MN12-SX run on tetragonal Ba5Bi2OTe (P4/mmm, tetragonal) finished: calculated E_g^dir = 1.000 eV
HSE run on cubic hafnium oxide (HfO2) (Pa-3, cubic) finished: calculated E_g^dir = 6.118 eV, median of the energy distribution of optical transitions = 10.72 eV [expt.: HfO2 (monoclinic, P21/c): smallest direct gap 5.61 eV (powder, 300 K, diffuse reflectance)]
LAK run on trigonal CsInMo2O8 (P-3m1, trigonal), [11-20] axis strained uniaxially by +2.4% finished: calculated E_g^dir = 4.815 eV
SCAN run on tetragonal B5PN2Sb2 (I-4m2, tetragonal) finished: calculated E_g^dir = 0.262 eV
HSE run on tetragonal Hg2Mg3S4Se (I-4m2, tetragonal) finished: calculated E_g^dir = 2.389 eV
DFT-LDA run on trigonal SnPt2SSe5 (P3m1, trigonal) (remark: doubtful: the gap is so narrow that the bands may be crossed or inverted) finished: calculated E_g^dir = 0.696 eV
HSE03 run on monoclinic Au2CdSiSe3Te (Cm, monoclinic) finished: calculated E_g^dir = 0.630 eV, m_h* (harmonic average over directions) = 0.525 mₑ
r2SCAN+D3(BJ) run on monoclinic Ge3As2Sb (C2/m, monoclinic), ε_biax = +3% in the (001) plane finished: calculated E_g^dir = 0.339 eV
HSE12 run on beta-arsenic telluride finished: calculated E_g^dir = 0.530 eV [expt.: As2Te3 (monoclinic, C2/m): band gap 1.0 eV (0 K)]
DD-r2SCANH run on cubic bismuth stannate, ε_biax = -2% in the (110) plane finished: calculated E_g^dir = 4.612 eV
GFN1-xTB (tight binding) run on rhombohedral SnSi7C8 (R3m, rhombohedral), ε_biax = +1% in the (0001) plane finished: calculated E_g^dir = 2.491 eV
HSE06+D3(BJ) run on C6H6N4O2 (P-1), +1% biaxial strain in the (100) plane finished: calculated E_g^dir = 3.987 eV
MS2 run on tetragonal NaAlS2 (I-42d, tetragonal), in the unit cell of AgAlS2 finished: calculated E_g^dir = 4.590 eV
DSH run on tetragonal K2ScH5 (P4/mmm, tetragonal) finished: calculated E_g^dir = 5.748 eV
HSE run on hexagonal LiBa2CuAs2 (P-6m2, hexagonal) finished: calculated E_g^dir = 1.195 eV
HSE run on wurtzite-derived zinc silicon nitride, under +3.6% shear between [100] and [010] finished: calculated E_g^dir = 5.111 eV, median of the energy distribution of optical transitions = 10.63 eV, energy relative to the unstrained structure = 5.712 meV per atom, shear stress component = 4.930 GPa
mTASK run on orthorhombic BeCd2SeTe2 (Imm2, orthorhombic), in the unit cell of BeZn2SeTe2 finished: calculated E_g^dir = 2.605 eV
HSE run on Sr2Ca4SeTe5 (C2/m), +2% uniaxial strain along [010] finished: calculated E_g^dir = 2.941 eV, m_h* (harmonic average over directions) = 0.361 mₑ, energy relative to the unstrained structure = 2.162 meV per atom, σ (uniaxial, tension positive) = 1.079 GPa
r2SCAN0 run on Cu2CdSnTe4 (I-42m), -1.5% uniaxial strain along [100] finished: calculated E_g^dir = 1.389 eV
HSE06+D3(BJ) run on monoclinic In2Ga4Te3S3 (Cm, monoclinic), under +4.5% shear between [010] and [001] finished: calculated E_g^dir = 1.858 eV
DD-r2SCANH run on triclinic C6H8N3O5Re (P-1, triclinic), under an applied pressure of 4 GPa finished: calculated E_g^dir = 5.419 eV
HSE06@PBE run on tetragonal ZnGaAlO4 (I-4, tetragonal) finished: calculated E_g^dir = 4.710 eV
r2SCAN+D3(BJ) run on C6H4BrNO (P21), at 1 GPa finished: calculated E_g^dir = 0.903 eV
DD-RSH-CAM run on SiH8 (I-4m2), at 1 GPa finished: calculated E_g^dir = 10.93 eV